Relaxed structures from a DFT study of Cr on Nb's site in Nb2O5 (C2/c)

They can include metastable forms and reference structures, such as a clean host or a free molecule. Learned potentials proposed many of the starting structures, and made any amorphous part.

A periodic cell (CrNb47O120, charge -2, atomic moments summing to 2.7 μB), relaxed in r2SCAN with forces of up to 0.12 eV/Å left:
168
Lattice="-12.7944 0 -0.0595 -3.5454 7.3394 -10.813 -3.5454 -7.3394 -10.813" pbc="T T T"
O -17.417 -0.367 -20.999
O -7.383 0.497 -20.272
O -10.241 -0.378 -19.622
O -12.787 0.268 -19.1
O -15.628 -0.291 -18.748
O -11.762 -2.092 -18.256
O -18.159 0.363 -18.305
Nb -9.964 -1.166 -17.603
Nb -6.383 -1.165 -17.598
O -8.174 -0.454 -17.584
Nb -12.792 1.247 -17.559
Nb -16.361 1.264 -17.624
O -14.578 1.984 -17.588
O -17.381 -2.082 -16.974
O -17.379 2.806 -16.957
O -10.979 0.359 -16.915
O -7.098 -2.722 -16.418
O -13.487 -0.288 -16.376
O -7.107 2.155 -16.412
O -9.957 -2.178 -16.075
O -16.368 0.277 -16.084
O -9.948 2.709 -16.035
O -12.472 -2.836 -15.563
O -6.088 -0.367 -15.536
O -12.479 2.099 -15.526
O -8.873 -4.453 -14.908
Nb -10.657 -3.718 -14.901
Nb -7.096 -3.711 -14.888
O -15.299 -2.008 -14.927
Nb -17.073 -1.267 -14.926
O -8.895 0.454 -14.875
Nb -10.694 1.177 -14.859
Nb -7.112 1.172 -14.875
O -15.291 2.903 -14.891
Nb -17.081 3.62 -14.916
Nb -13.514 3.659 -14.857
Nb -13.5 -1.324 -14.849
O -5.297 -2.812 -14.217
O -11.701 -0.371 -14.232
O -5.302 2.073 -14.206
O -11.676 4.518 -14.217
O -14.194 -4.645 -13.748
O -7.826 -2.184 -13.719
O -14.231 0.256 -13.722
O -7.817 2.726 -13.711
O -14.182 5.168 -13.673
O -17.053 -5.171 -13.392
O -10.641 -2.756 -13.359
O -17.071 -0.288 -13.387
O -17.067 4.6 -13.375
O -10.663 2.157 -13.325
O -13.177 -2.125 -12.857
O -6.78 -4.537 -12.846
O -6.809 0.348 -12.829
O -13.184 2.793 -12.836
O -6.789 5.252 -12.825
Nb -11.359 -6.072 -12.197
Nb -7.791 -6.069 -12.166
O -9.572 -5.345 -12.202
Nb -4.982 -3.615 -12.163
O -16.002 -2.896 -12.22
Nb -11.478 -1.263 -12.184
Nb -7.87 -1.192 -12.182
O -9.643 -0.508 -12.208
Nb -14.215 1.25 -12.197
Nb -5.003 1.247 -12.162
O -16.007 1.971 -12.207
Nb -11.389 3.715 -12.168
Nb -7.813 3.71 -12.173
O -9.595 4.433 -12.176
Nb -4.985 6.148 -12.164
Nb -14.298 -3.837 -12.075
Nb -14.216 6.226 -12.138
O -12.346 -4.531 -11.531
O -6.017 -2.088 -11.511
O -12.417 0.345 -11.52
O -6.011 2.801 -11.512
O -12.399 5.246 -11.534
O -14.887 -5.215 -11.013
O -8.531 -2.739 -11.008
O -14.933 -0.289 -11.033
O -8.533 2.154 -11.022
O -14.939 4.613 -11.039
O -8.518 7.064 -11.015
O -11.337 -7.049 -10.663
O -4.98 -4.611 -10.638
O -11.369 -2.183 -10.621
O -4.987 0.265 -10.628
O -11.377 2.718 -10.638
O -4.974 5.167 -10.626
O -13.888 -2.82 -10.151
O -13.904 2.075 -10.156
O -7.501 -5.261 -10.15
O -7.512 -0.375 -10.141
O -7.506 4.526 -10.134
Nb -5.557 -6.214 -9.478
O -10.3 -4.463 -9.47
Nb -12.091 -3.756 -9.477
Nb -8.504 -3.76 -9.488
O -3.916 -2.006 -9.461
Nb -14.917 -1.291 -9.508
Nb -5.707 -1.292 -9.476
O -10.31 0.445 -9.482
Nb -12.097 1.166 -9.495
Nb -8.525 1.169 -9.486
O -3.92 2.898 -9.463
Nb -14.925 3.622 -9.516
Nb -5.707 3.627 -9.464
O -10.324 5.393 -9.512
Nb -12.166 6.123 -9.506
Nb -8.545 6.08 -9.478
Cr -14.834 -6.136 -9.352
O -13.096 -5.282 -8.847
O -6.723 -2.824 -8.816
O -13.117 -0.376 -8.839
O -6.722 2.073 -8.823
O -13.123 4.525 -8.837
O -2.807 -4.635 -8.317
O -9.24 -2.188 -8.309
O -2.845 0.267 -8.294
O -9.243 2.724 -8.336
O -2.858 5.165 -8.299
O -12.097 2.157 -7.961
O -5.678 -5.179 -7.935
O -12.095 -2.752 -7.943
O -5.698 -0.291 -7.948
O -5.688 4.596 -7.925
O -14.612 -2.091 -7.471
O -14.617 2.803 -7.467
O -8.226 -4.555 -7.427
O -8.214 0.353 -7.445
Nb -6.392 -3.686 -6.782
Nb -2.838 -3.666 -6.8
O -4.624 -2.92 -6.773
Nb -12.801 -1.204 -6.799
Nb -9.217 -1.208 -6.783
O -11.018 -0.482 -6.793
Nb -6.409 1.25 -6.778
Nb -2.833 1.253 -6.76
O -4.622 1.977 -6.775
Nb -12.81 3.715 -6.813
Nb -9.235 3.701 -6.794
O -11.021 4.428 -6.797
O -7.43 -2.113 -6.121
O -13.829 0.35 -6.15
O -7.43 2.795 -6.138
O -9.966 -2.72 -5.594
O -3.562 -0.284 -5.598
O -9.95 2.15 -5.648
O -12.803 -2.174 -5.253
O -12.808 2.721 -5.278
O -6.394 0.265 -5.246
O -2.532 -2.812 -4.707
O -8.917 -0.363 -4.731
O -2.528 2.077 -4.719
O -5.337 -1.995 -4.07
Nb -7.135 -1.276 -4.079
Nb -3.556 -1.274 -4.065
O -11.735 0.448 -4.112
Nb -13.519 1.175 -4.108
Nb -9.956 1.201 -4.085
O -1.743 -0.368 -3.393
O -8.123 2.072 -3.439
O -4.248 0.266 -2.885
O -7.097 -0.289 -2.546
O -9.617 0.366 -2.047
O -12.461 -0.445 -1.432
O -2.438 0.358 -0.684

A periodic cell (CrNb47O120, atomic moments summing to 0.9 μB), relaxed in r2SCAN with forces of up to 0.17 eV/Å left:
168
Lattice="-12.7944 0 -0.0595 -3.5454 7.3394 -10.813 -3.5454 -7.3394 -10.813" pbc="T T T"
O -17.483 -0.284 -20.925
O -7.278 0.525 -20.246
O -10.219 -0.365 -19.64
O -12.76 0.295 -19.138
O -15.605 -0.282 -18.752
O -11.753 -2.079 -18.258
O -18.134 0.374 -18.329
Nb -9.947 -1.166 -17.591
Nb -6.36 -1.147 -17.609
O -8.16 -0.446 -17.593
Nb -16.353 1.254 -17.631
Nb -12.773 1.288 -17.609
O -14.565 1.998 -17.63
O -17.365 -2.075 -16.974
O -17.363 2.807 -16.968
O -10.975 0.37 -16.929
O -13.497 -0.265 -16.46
O -7.081 -2.71 -16.416
O -7.091 2.154 -16.422
O -9.943 -2.16 -16.059
O -16.344 0.285 -16.087
O -9.935 2.725 -16.054
O -12.465 -2.798 -15.559
O -12.471 2.101 -15.555
O -6.064 -0.359 -15.536
O -8.87 -4.426 -14.89
Nb -10.654 -3.702 -14.894
Nb -7.078 -3.702 -14.896
O -15.267 -1.984 -14.911
Nb -17.057 -1.263 -14.923
Nb -13.485 -1.247 -14.932
O -8.883 0.461 -14.878
Nb -10.668 1.197 -14.882
Nb -7.093 1.177 -14.882
O -15.273 2.909 -14.91
Nb -17.065 3.622 -14.928
Nb -13.494 3.646 -14.892
O -5.272 -2.81 -14.207
O -11.685 -0.356 -14.231
O -5.289 2.081 -14.21
O -11.685 4.542 -14.227
O -14.207 -4.64 -13.689
O -7.798 -2.17 -13.717
O -14.202 0.281 -13.749
O -7.809 2.721 -13.713
O -14.206 5.188 -13.711
O -17.036 -5.177 -13.39
O -10.656 -2.716 -13.357
O -17.047 -0.281 -13.386
O -17.052 4.607 -13.392
O -10.663 2.184 -13.35
O -13.182 -2.076 -12.879
O -13.179 2.814 -12.852
O -6.761 -4.534 -12.838
O -6.773 0.353 -12.834
O -6.777 5.247 -12.839
Nb -11.35 -6.083 -12.206
Nb -7.774 -6.075 -12.171
O -9.569 -5.348 -12.189
Nb -14.134 -3.579 -12.209
Nb -4.968 -3.646 -12.164
O -15.953 -2.962 -12.177
Nb -11.348 -1.174 -12.185
Nb -7.784 -1.193 -12.179
O -9.571 -0.455 -12.175
Nb -14.195 1.265 -12.213
Nb -4.975 1.265 -12.163
O -15.981 1.987 -12.215
Nb -11.383 3.733 -12.178
Nb -7.804 3.71 -12.181
O -9.591 4.44 -12.183
Nb -4.976 6.146 -12.168
Nb -14.219 6.192 -12.179
O -12.421 -4.547 -11.536
O -5.979 -2.095 -11.512
O -12.388 0.359 -11.545
O -5.998 2.807 -11.512
O -12.412 5.275 -11.525
O -14.907 -0.293 -11.054
O -8.503 -2.738 -11.025
O -8.52 2.164 -11.018
O -14.925 4.629 -11.038
O -8.507 7.065 -11.019
O -14.874 -5.267 -10.862
O -11.363 -7.041 -10.663
O -11.388 -2.192 -10.674
O -11.371 2.731 -10.656
O -4.929 -4.639 -10.637
O -4.964 0.275 -10.632
O -4.964 5.174 -10.625
O -13.898 -2.844 -10.171
O -13.89 2.081 -10.17
O -7.441 -5.258 -10.134
O -7.485 -0.366 -10.137
O -7.499 4.531 -10.137
Nb -5.559 -6.203 -9.457
Cr -14.849 -6.093 -9.491
O -10.287 -4.449 -9.505
Nb -12.082 -3.754 -9.489
Nb -8.484 -3.745 -9.502
O -3.897 -1.999 -9.465
Nb -14.909 -1.272 -9.516
Nb -5.684 -1.267 -9.464
O -10.3 0.453 -9.497
Nb -12.086 1.179 -9.497
Nb -8.511 1.177 -9.486
O -3.908 2.901 -9.465
Nb -14.916 3.627 -9.516
Nb -5.694 3.632 -9.464
O -10.324 5.407 -9.502
Nb -12.143 6.117 -9.495
Nb -8.524 6.081 -9.485
O -13.13 -5.291 -8.881
O -13.103 -0.372 -8.856
O -6.697 -2.81 -8.821
O -6.712 2.084 -8.816
O -13.116 4.538 -8.844
O -2.775 -4.699 -8.324
O -9.217 -2.187 -8.331
O -2.833 0.269 -8.3
O -9.234 2.722 -8.322
O -2.847 5.162 -8.295
O -12.079 -2.748 -7.968
O -12.079 2.168 -7.965
O -5.657 -5.18 -7.944
O -5.676 -0.278 -7.932
O -5.686 4.612 -7.928
O -14.595 -2.108 -7.49
O -14.6 2.804 -7.474
O -8.189 -4.527 -7.447
O -8.202 0.357 -7.443
Nb -2.807 -3.68 -6.811
Nb -6.379 -3.635 -6.781
O -4.592 -2.929 -6.792
Nb -12.795 -1.192 -6.81
Nb -9.217 -1.198 -6.805
O -11.008 -0.474 -6.808
Nb -6.401 1.266 -6.771
Nb -2.826 1.263 -6.766
O -4.613 1.988 -6.768
Nb -12.799 3.717 -6.804
Nb -9.224 3.716 -6.793
O -11.009 4.435 -6.793
O -13.817 0.354 -6.159
O -7.412 -2.09 -6.124
O -7.423 2.81 -6.119
O -9.945 -2.72 -5.619
O -3.548 -0.279 -5.604
O -9.946 2.178 -5.612
O -12.789 -2.171 -5.273
O -12.793 2.726 -5.274
O -6.393 0.281 -5.238
O -2.523 -2.817 -4.741
O -8.914 -0.361 -4.749
O -2.515 2.083 -4.724
O -5.327 -1.992 -4.077
Nb -7.111 -1.271 -4.084
Nb -3.535 -1.276 -4.079
O -11.72 0.458 -4.108
Nb -13.509 1.176 -4.112
Nb -9.932 1.175 -4.091
O -1.736 -0.367 -3.407
O -8.134 2.095 -3.425
O -4.241 0.269 -2.888
O -7.102 -0.278 -2.547
O -9.628 0.371 -2.038
O -12.456 -0.435 -1.425
O -2.422 0.36 -0.687

A periodic cell (CrNb19O50, charge +1), relaxed in HSE06 with forces of up to 0.17 eV/Å left:
70
Lattice="6.3972 -7.3394 0.0298 -7.8231 -2.4465 5.3619 -4.9713 -7.3394 -5.4214" pbc="T T T"
Nb -0.749 -13.458 -4.08
Nb -3.532 -11.002 -4.065
Cr -3.572 -6.148 -4.071
O -5.165 -6.696 -4.013
O -1.702 -14.99 -3.394
O -1.717 -10.107 -3.397
O 2.228 -12.038 -2.803
O -4.219 -9.52 -2.847
O -0.736 -12.486 -2.607
O -7.158 -10.047 -2.611
O -0.733 -7.604 -2.6
O -3.237 -11.878 -2.079
O 3.176 -9.473 -2.003
O -3.248 -7.007 -1.994
Nb -4.172 -13.341 -1.389
O -6.024 -12.838 -1.351
Nb 2.203 -11.023 -1.355
Nb -1.399 -10.942 -1.353
Nb -7.842 -8.544 -1.403
Nb -4.228 -8.501 -1.378
O -6.062 -7.915 -1.367
Nb -1.46 -6.097 -1.4
O 0.355 -5.457 -1.37
O 0.382 -10.361 -1.344
Nb 2.148 -6.08 -1.339
O -2.516 -14.371 -0.7
O -8.863 -11.873 -0.711
O -2.442 -9.449 -0.703
O 3.976 -7.008 -0.664
O -2.433 -4.555 -0.683
O -4.936 -10.074 -0.148
O 1.471 -7.582 -0.101
O -4.927 -5.182 -0.146
O 1.475 -2.642 -0.107
O -5.016 -15.025 0.053
O -7.832 -14.425 0.065
O -1.489 -11.996 0.077
O -7.932 -9.535 0.089
O -1.468 -7.076 0.093
O -1.447 -2.178 0.123
O -3.975 -12.607 0.639
O -3.962 -7.695 0.663
O 2.476 -5.21 0.707
O -3.947 -2.775 0.67
O -10.532 -9.913 0.795
Nb -8.464 -11.079 1.31
Nb -4.899 -11.029 1.335
O -0.35 -9.226 1.329
Nb -2.145 -8.587 1.318
O -6.769 -6.805 1.295
Nb -8.584 -6.2 1.301
Nb -4.967 -6.186 1.317
O -0.343 -4.32 1.345
Nb -2.159 -3.709 1.327
O -6.73 -11.706 1.352
Nb 1.447 -8.6 1.358
O -3.153 -10.127 1.978
O -9.618 -7.697 1.953
O -3.167 -5.221 2.007
O -5.694 -4.625 2.503
O -5.644 -9.535 2.556
O 0.754 -7.093 2.622
O -2.177 -7.589 2.793
O -8.579 -5.176 2.757
O -4.67 -6.995 3.365
O -4.68 -2.117 3.362
Nb -2.873 -10.99 4.025
O -1.075 -10.347 4.019
Nb -2.867 -6.071 4.011
Nb -5.684 -3.654 3.959

A periodic cell (CrNb19O50, net moment 1 μB), relaxed in HSE06 with forces of up to 0.36 eV/Å left:
70
Lattice="6.3972 -7.3394 0.0298 -7.8231 -2.4465 5.3619 -4.9713 -7.3394 -5.4214" pbc="T T T"
Nb -0.608 -13.524 -4.07
Nb -3.518 -11.041 -4.1
O -5.214 -6.757 -4.038
Cr -3.494 -6.09 -4.022
O -1.704 -15.005 -3.405
O -1.745 -10.11 -3.4
O 2.208 -12.043 -2.819
O -4.232 -9.53 -2.842
O -0.738 -12.484 -2.616
O -7.147 -10.046 -2.619
O -0.736 -7.602 -2.573
O -3.249 -11.879 -2.076
O 3.154 -9.475 -2.018
O -3.227 -7.001 -2.047
Nb -4.175 -13.342 -1.383
Nb -1.398 -10.957 -1.392
Nb 2.188 -11.02 -1.36
O 0.383 -10.359 -1.359
Nb -7.824 -8.525 -1.424
Nb -4.221 -8.509 -1.395
O -6.043 -7.889 -1.391
Nb -1.452 -6.095 -1.388
O 0.356 -5.449 -1.366
O -6.02 -12.848 -1.336
Nb 2.151 -6.068 -1.311
O -2.505 -14.349 -0.702
O -8.85 -11.89 -0.728
O -2.439 -9.449 -0.723
O 3.973 -7.005 -0.654
O -2.445 -4.554 -0.7
O -4.939 -10.046 -0.148
O 1.464 -7.582 -0.099
O -4.932 -5.159 -0.137
O 1.449 -2.69 -0.138
O -4.943 -15.054 0.045
O -7.839 -14.434 0.071
O -1.495 -11.982 0.067
O -7.87 -9.494 0.066
O -1.473 -7.068 0.097
O -1.46 -2.183 0.096
O -3.994 -12.598 0.648
O -10.4 -10.065 0.68
O -3.958 -7.666 0.67
O 2.453 -5.208 0.682
O -3.953 -2.775 0.657
O -6.796 -11.627 1.292
Nb -8.624 -10.991 1.282
Nb -5 -11.033 1.324
O -0.354 -9.209 1.328
Nb -2.166 -8.602 1.325
O -6.766 -6.772 1.3
Nb -8.58 -6.173 1.285
Nb -4.966 -6.149 1.344
O -0.358 -4.33 1.338
Nb -2.153 -3.705 1.32
Nb 1.45 -8.596 1.364
O -9.579 -7.702 1.937
O -3.165 -10.121 1.981
O -3.152 -5.22 2.003
O -5.638 -9.533 2.579
O 0.746 -7.092 2.629
O -5.654 -4.62 2.569
O -2.175 -7.596 2.794
O -8.586 -5.168 2.753
O -4.659 -7 3.366
O -4.671 -2.102 3.36
Nb -2.883 -10.982 4.006
O -1.092 -10.334 4.006
Nb -2.87 -6.074 4.026
Nb -5.693 -3.604 4.036

A periodic cell (CrNb19O50, charge -1, net moment 2 μB), relaxed in HSE06 with forces of up to 0.26 eV/Å left:
70
Lattice="6.3972 -7.3394 0.0298 -7.8231 -2.4465 5.3619 -4.9713 -7.3394 -5.4214" pbc="T T T"
Nb -0.61 -13.536 -4.069
Nb -3.525 -11.075 -4.061
O -5.26 -6.733 -4.059
Cr -3.48 -6.045 -3.98
O -1.707 -15.03 -3.403
O -1.758 -10.123 -3.389
O 2.195 -11.978 -2.833
O -4.24 -9.546 -2.821
O -0.745 -12.494 -2.599
O -7.133 -10.058 -2.621
O -0.742 -7.598 -2.582
O -3.232 -7 -2.07
O -3.259 -11.93 -2.017
O 3.147 -9.454 -2.004
Nb -1.442 -11.005 -1.392
Nb 2.153 -10.994 -1.355
O 0.353 -10.365 -1.363
Nb -7.815 -8.528 -1.419
Nb -4.218 -8.513 -1.383
O -6.029 -7.886 -1.394
Nb -1.457 -6.089 -1.39
O 0.351 -5.452 -1.359
Nb -4.232 -13.461 -1.319
O -6.032 -12.839 -1.339
Nb 2.147 -6.07 -1.304
O -2.443 -14.351 -0.69
O -8.837 -11.906 -0.733
O -2.446 -9.453 -0.713
O 3.966 -7.002 -0.653
O -2.453 -4.558 -0.709
O -4.881 -15.012 -0.07
O -4.943 -10.028 -0.134
O 1.462 -7.6 -0.108
O -4.94 -5.15 -0.136
O 1.45 -2.712 -0.098
O -7.862 -14.424 0.078
O -1.469 -11.972 0.103
O -7.835 -9.505 0.062
O -1.476 -7.072 0.089
O -1.464 -2.181 0.102
O -10.326 -10.125 0.613
O -3.961 -12.559 0.682
O -3.957 -7.654 0.673
O 2.429 -5.226 0.683
O -3.954 -2.782 0.662
O -6.79 -11.635 1.285
Nb -8.653 -10.998 1.275
Nb -5.014 -11.037 1.326
O -0.355 -9.208 1.337
Nb -2.17 -8.606 1.322
O -6.76 -6.769 1.319
Nb -8.574 -6.155 1.302
O -0.372 -4.343 1.335
Nb -2.16 -3.71 1.318
Nb 1.454 -8.593 1.372
Nb -4.972 -6.131 1.356
O -3.159 -10.112 1.998
O -9.548 -7.675 1.951
O -3.152 -5.225 2
O -5.643 -9.529 2.583
O 0.752 -7.1 2.607
O -5.638 -4.635 2.603
O -2.173 -7.596 2.791
O -8.577 -5.16 2.781
O -4.662 -7.011 3.366
O -4.658 -2.113 3.357
Nb -2.886 -10.98 4.011
O -1.089 -10.342 4.02
Nb -2.877 -6.081 4.029
Nb -5.689 -3.593 4.077

A periodic cell (CrNb19O50, charge -2, net moment 3 μB), relaxed in HSE06 with forces of up to 0.25 eV/Å left:
70
Lattice="6.3972 -7.3394 0.0298 -7.8231 -2.4465 5.3619 -4.9713 -7.3394 -5.4214" pbc="T T T"
Nb -0.597 -13.538 -4.087
O -5.294 -6.767 -4.082
Nb -3.53 -11.103 -4.028
Cr -3.455 -6.107 -3.897
O -1.705 -15.039 -3.407
O -1.75 -10.113 -3.403
O 2.185 -11.962 -2.814
O -4.246 -9.533 -2.82
O -0.722 -12.503 -2.605
O -7.126 -10.055 -2.626
O -0.743 -7.591 -2.584
O -3.222 -11.899 -2.04
O 3.148 -9.439 -2.007
O -3.232 -6.996 -2.04
O -6.067 -12.756 -1.388
Nb -1.512 -11.058 -1.409
Nb 2.107 -10.974 -1.355
O 0.327 -10.373 -1.386
Nb -7.82 -8.519 -1.413
Nb -4.221 -8.523 -1.369
O -6.024 -7.889 -1.383
Nb -1.456 -6.074 -1.381
O 0.355 -5.447 -1.356
Nb 2.149 -6.068 -1.311
Nb -4.335 -13.602 -1.232
O -2.387 -14.333 -0.691
O -8.831 -11.905 -0.737
O -2.452 -9.447 -0.701
O 3.963 -7.001 -0.669
O -2.449 -4.557 -0.707
O -4.902 -14.935 -0.159
O -4.943 -10.025 -0.126
O 1.465 -7.608 -0.122
O -4.946 -5.143 -0.132
O 1.459 -2.709 -0.069
O -7.855 -14.417 0.064
O -1.457 -11.962 0.125
O -7.821 -9.506 0.063
O -1.465 -7.066 0.094
O -1.466 -2.177 0.1
O -10.296 -10.144 0.596
O -3.954 -12.556 0.679
O -3.954 -7.649 0.68
O 2.418 -5.229 0.665
O -3.953 -2.776 0.67
O -6.777 -11.646 1.284
Nb -8.646 -11.002 1.28
Nb -5.01 -11.045 1.333
O -0.354 -9.213 1.339
Nb -2.157 -8.613 1.312
O -6.753 -6.774 1.33
Nb -8.564 -6.159 1.298
O -0.379 -4.339 1.319
Nb -2.171 -3.7 1.314
Nb 1.453 -8.562 1.386
Nb -4.971 -6.127 1.357
O -3.153 -10.112 1.999
O -9.52 -7.665 1.958
O -3.162 -5.223 1.994
O -5.644 -9.526 2.573
O 0.763 -7.102 2.58
O -5.636 -4.645 2.613
O -2.169 -7.592 2.778
O -8.573 -5.157 2.782
O -4.665 -7.013 3.36
O -4.652 -2.123 3.368
Nb -2.885 -10.985 4.004
O -1.087 -10.344 4.02
Nb -2.86 -6.065 4.016
Nb -5.69 -3.604 4.099

A periodic cell (CrNb19O50, charge -3), relaxed in HSE06 with forces of up to 0.11 eV/Å left:
70
Lattice="6.3972 -7.3394 0.0298 -7.8231 -2.4465 5.3619 -4.9713 -7.3394 -5.4214" pbc="T T T"
Nb -0.589 -13.533 -4.101
O -5.31 -6.774 -4.072
Nb -3.534 -11.098 -4.023
Cr -3.469 -6.099 -3.84
O -1.703 -15.035 -3.394
O -1.741 -10.103 -3.417
O 2.197 -11.956 -2.774
O -4.249 -9.52 -2.834
O -0.702 -12.484 -2.607
O -7.115 -10.044 -2.621
O -0.742 -7.575 -2.6
O -3.214 -11.867 -2.067
O 3.164 -9.415 -2.015
O -3.215 -7.026 -1.972
O -6.061 -12.744 -1.387
Nb -1.503 -11.061 -1.432
O 0.325 -10.338 -1.387
Nb -7.817 -8.501 -1.414
Nb -4.229 -8.533 -1.361
O -6.028 -7.868 -1.373
Nb -1.501 -6.067 -1.405
O 0.349 -5.451 -1.36
Nb 2.103 -10.951 -1.335
Nb 2.13 -6.056 -1.309
Nb -4.342 -13.612 -1.197
O -2.379 -14.322 -0.693
O -8.811 -11.909 -0.749
O -2.445 -9.438 -0.696
O 3.961 -6.991 -0.669
O -2.445 -4.542 -0.701
O -4.897 -14.923 -0.151
O -4.938 -10.017 -0.119
O 1.474 -7.606 -0.128
O -4.947 -5.122 -0.12
O 1.459 -2.699 -0.072
O -7.839 -14.411 0.064
O -1.451 -11.954 0.109
O -7.805 -9.502 0.059
O -1.442 -7.045 0.094
O -1.458 -2.162 0.1
O -10.271 -10.165 0.587
O -3.95 -12.543 0.674
O -3.958 -7.631 0.685
O 2.409 -5.222 0.661
O -3.94 -2.752 0.682
O -6.756 -11.652 1.278
Nb -8.646 -10.992 1.268
Nb -5.007 -11.037 1.349
O -0.354 -9.214 1.339
Nb -2.148 -8.598 1.291
O -6.743 -6.766 1.332
Nb -8.559 -6.14 1.305
O -0.382 -4.323 1.317
Nb -2.18 -3.682 1.314
Nb 1.448 -8.524 1.408
Nb -4.969 -6.112 1.369
O -3.143 -10.085 1.999
O -9.488 -7.626 1.951
O -3.15 -5.211 1.996
O -5.652 -9.516 2.569
O 0.773 -7.087 2.565
O -5.628 -4.632 2.62
O -2.157 -7.577 2.769
O -8.55 -5.117 2.783
O -4.667 -7.01 3.361
O -4.653 -2.113 3.375
Nb -2.878 -10.967 4.003
O -1.08 -10.316 4.024
Nb -2.853 -6.066 4.01
Nb -5.692 -3.59 4.116

A periodic cell (CrNb19O50, charge -3, net moment 4 μB), relaxed in HSE06 with forces of up to 0.17 eV/Å left:
70
Lattice="6.3972 -7.3394 0.0298 -7.8231 -2.4465 5.3619 -4.9713 -7.3394 -5.4214" pbc="T T T"
Nb -0.596 -13.538 -4.095
O -5.293 -6.776 -4.081
Nb -3.53 -11.099 -4.028
Cr -3.455 -6.107 -3.887
O -1.699 -15.03 -3.406
O -1.743 -10.115 -3.402
O 2.177 -11.967 -2.815
O -4.243 -9.534 -2.817
O -0.72 -12.503 -2.607
O -7.119 -10.047 -2.63
O -0.747 -7.592 -2.582
O -3.226 -11.9 -2.044
O 3.139 -9.448 -2.009
O -3.242 -7.001 -2.039
O -6.064 -12.757 -1.396
Nb -1.508 -11.06 -1.41
O 0.321 -10.374 -1.379
Nb -7.824 -8.52 -1.415
Nb -4.224 -8.522 -1.36
O -6.028 -7.884 -1.387
Nb -1.452 -6.065 -1.387
Nb 2.109 -10.983 -1.348
Nb 2.16 -6.08 -1.3
O 0.356 -5.46 -1.342
Nb -4.341 -13.6 -1.227
O -2.39 -14.337 -0.694
O -8.829 -11.903 -0.732
O -2.451 -9.454 -0.705
O 3.969 -6.994 -0.661
O -2.455 -4.551 -0.704
O -4.909 -14.939 -0.156
O -4.946 -10.029 -0.127
O 1.471 -7.606 -0.119
O -4.947 -5.145 -0.129
O 1.457 -2.708 -0.073
O -7.847 -14.413 0.065
O -1.46 -11.965 0.127
O -7.818 -9.506 0.064
O -1.469 -7.066 0.095
O -1.472 -2.181 0.093
O -10.296 -10.139 0.603
O -3.961 -12.556 0.671
O -3.956 -7.659 0.668
O 2.425 -5.226 0.671
O -3.962 -2.778 0.667
O -6.779 -11.644 1.29
Nb -8.643 -11.004 1.28
Nb -5.002 -11.043 1.342
O -0.358 -9.203 1.327
Nb -2.166 -8.597 1.297
O -6.761 -6.768 1.339
Nb -8.56 -6.168 1.293
O -0.372 -4.34 1.319
Nb -2.167 -3.686 1.3
Nb 1.448 -8.569 1.395
Nb -4.96 -6.118 1.376
O -3.171 -10.116 2.003
O -9.531 -7.677 1.964
O -3.153 -5.212 1.992
O -5.647 -9.527 2.57
O 0.759 -7.097 2.583
O -5.641 -4.644 2.611
O -2.163 -7.587 2.777
O -8.573 -5.157 2.779
O -4.643 -7.007 3.354
O -4.639 -2.113 3.36
Nb -2.885 -10.986 3.983
O -1.074 -10.353 4.021
Nb -2.871 -6.071 4.007
Nb -5.685 -3.603 4.105

A periodic cell (CrNb19O50, charge +1), relaxed in DD-RSH-CAM with forces of up to 0.24 eV/Å left:
70
Lattice="6.3972 -7.3394 0.0298 -7.8231 -2.4465 5.3619 -4.9713 -7.3394 -5.4214" pbc="T T T"
Nb -0.771 -13.437 -4.09
Nb -3.527 -10.981 -4.053
Cr -3.608 -6.124 -4.068
O -5.18 -6.656 -4.003
O -1.702 -14.977 -3.381
O -1.707 -10.098 -3.393
O 2.238 -12.043 -2.773
O -4.197 -9.523 -2.829
O -0.752 -12.473 -2.625
O -7.173 -10.038 -2.629
O -0.752 -7.601 -2.629
O -3.243 -11.887 -2.089
O 3.183 -9.485 -2.006
O -3.256 -7.022 -1.972
Nb -4.165 -13.345 -1.39
O -6.02 -12.875 -1.356
Nb -1.392 -10.947 -1.358
Nb -7.851 -8.558 -1.412
Nb -4.224 -8.512 -1.363
O -6.068 -7.963 -1.357
Nb -1.467 -6.109 -1.417
O 0.355 -5.5 -1.375
Nb 2.214 -11.029 -1.343
O 0.387 -10.393 -1.333
Nb 2.149 -6.089 -1.337
O -2.524 -14.384 -0.698
O -8.856 -11.887 -0.709
O -2.44 -9.461 -0.694
O 3.982 -7.022 -0.662
O -2.429 -4.566 -0.678
O -4.918 -10.073 -0.127
O 1.493 -7.574 -0.083
O -4.908 -5.176 -0.124
O 1.499 -2.622 -0.082
O -7.848 -14.433 0.041
O -1.501 -12.006 0.048
O -5.043 -15.003 0.085
O -7.967 -9.554 0.069
O -1.48 -7.085 0.071
O -1.457 -2.189 0.103
O -3.969 -12.598 0.629
O -3.963 -7.692 0.658
O 2.475 -5.199 0.704
O -3.943 -2.763 0.672
O -10.581 -9.857 0.812
Nb -8.443 -11.085 1.301
Nb -4.874 -11.023 1.348
O -0.346 -9.189 1.328
Nb -2.141 -8.576 1.302
O -6.766 -6.772 1.289
Nb -8.589 -6.197 1.296
Nb -4.965 -6.187 1.32
O -0.339 -4.274 1.344
Nb -2.164 -3.701 1.318
O -6.716 -11.68 1.363
Nb 1.454 -8.591 1.364
O -3.15 -10.118 1.979
O -9.61 -7.678 1.968
O -3.161 -5.21 2.013
O -5.68 -4.638 2.513
O -5.629 -9.545 2.573
O 0.772 -7.1 2.636
O -8.59 -5.164 2.73
O -2.191 -7.583 2.767
O -4.673 -7.006 3.356
O -4.684 -2.135 3.353
Nb -2.874 -10.998 4.022
O -1.07 -10.39 4.012
Nb -2.862 -6.084 3.997
Nb -5.677 -3.673 3.957
